First-principles data

- Cs2PdPt2Se4 (Fmmm), (110) facet, film 5.7 angstroms in thickness: rev-vdW-DF2 (remark: doubtful: the cells may differ in a second way, such as a distortion that only some of them made, so their differences needn't come from the stated change) calculated smallest direct gap 0.290 eV
- SnSSe (P-3m1), 2D slab, 2-layer stack: HSE06@PBE calculated smallest direct gap 1.873 eV
- KLaTi2O6 (I-42m), (100) facet, film 8.2 angstroms in thickness: DFT-PBEsol calculated smallest direct gap 2.361 eV
- In2Ga2AlAs5 (Cm), (010) facet, film 4.1 angstroms in thickness: SCAN calculated smallest direct gap 1.956 eV
- cadmium metasilicate (C2/m), (100) facet, film 13.5 angstroms in thickness: DFT-PBE calculated smallest direct gap 2.107 eV; vs observed: bulk CdSiO3 (P21/c): band gap = 5.1 eV (powder, 10 K, synchrotron UV-VUV luminescence excitation edge)
- wurtzite aluminum arsenide, (11-20) facet, film 10.0 angstroms in thickness: DFT-PBEsol calculated smallest direct gap 1.666 eV; vs observed: bulk AlAs (F-43m): smallest direct gap = 3.1 eV
- In2GaAl2As5 (R3m), (11-20) facet, film 4.1 angstroms in thickness: PBE+D3(BJ) calculated smallest direct gap 1.903 eV
- rocksalt calcium selenide (Fm-3m), (110) facet, film 6.3 angstroms in thickness: revTPSS calculated smallest direct gap 1.435 eV; vs observed: bulk CaSe (NaCl structure, Fm-3m): smallest direct gap = 4.9 eV (2 K, at X)
- Ba3GaN3, (0001)-oriented slab, film thickness ~8 Å, plane indexed on the ordered lattice: DFT-PBE calculated smallest direct gap 0.756 eV
- Cd4SSeTe2 (R3m), (11-20) surface, 8.8 Å film: DFT-r2SCAN calculated smallest direct gap 1.771 eV
- GaAlO3 (R3c), (11-20) surface, 9.8 Å film: DFT-PBE calculated smallest direct gap 2.232 eV; vs observed: GaAlO3 (alloy, R-3c): band gap = 6.45 eV (film, XPS energy-loss onset)
- InAl2SbAs2 (Imm2), (100) surface, 4.2 Å film: DFT-PBEsol calculated smallest direct gap 1.407 eV
- wurtzite silicon carbide, (10-10) facet, 13.4 Å layer with hydrogen surface passivation: HSEsol calculated smallest direct gap 3.873 eV; vs observed: bulk SiC (3C, F-43m): smallest direct gap = 6.0 eV (298 K)
- In2O3 (C2/c): HSE06@PBE calculated smallest direct gap 2.615 eV; vs observed: In2O3 (Ia-3): optical gap = 3.75 eV (direct, undoped)
- InGaAs2 (Pmn21), (100) facet, film 16.5 angstroms in thickness: DFT-HSE06 calculated smallest direct gap 1.375 eV; vs observed: bulk Ga0.5In0.5As (alloy, F-43m): band gap = 0.81 eV
- Cd2SeTe (P3m1), (11-20) facet, film 9.1 angstroms in thickness: MS2 calculated smallest direct gap 1.724 eV
- zinc-blende GaN (F-43m), (110) surface, 20.7 Å film: DFT-PBEsol calculated smallest direct gap 1.554 eV; vs observed: bulk GaN (β, F-43m): band gap = 3.23 eV (300 K, direct)
- ZrSSe (R3m), 2D slab, 1-layer: DFT (LDA) calculated smallest direct gap 1.071 eV
- Ba2SnPbO6, (100)-oriented slab, around 9 Å in thickness: HSEsol calculated smallest direct gap 1.765 eV
- InGaAl2O6 (P-3m1), (10-10) surface, 8.2 Å film: DFT-PBE calculated smallest direct gap 1.828 eV
- HfSSe (C2/m), sheet, 2 layers: HSE06@PBE calculated smallest direct gap 1.386 eV
- NaCl, (001) film, about 14 Å thick: DFT-PBEsol calculated smallest direct gap 5.020 eV
- GeSiO4 (Cmmm), (010) facet, film 9.2 angstroms in thickness: HSE06@PBE calculated smallest direct gap 4.061 eV
- InAlAsSb (R3m): HSEsol calculated smallest direct gap 0.743 eV